Y3Ni4B4C3 (I4/mmm): theory against experiment

Volume. Measurements give 11.59 Å³/atom (diffraction). Calculations give 11.39 Å³/atom with r2SCAN+rVV10, 11.46 Å³/atom with r2SCAN meta-GGA and 11.6 Å³/atom with DFT (PBE).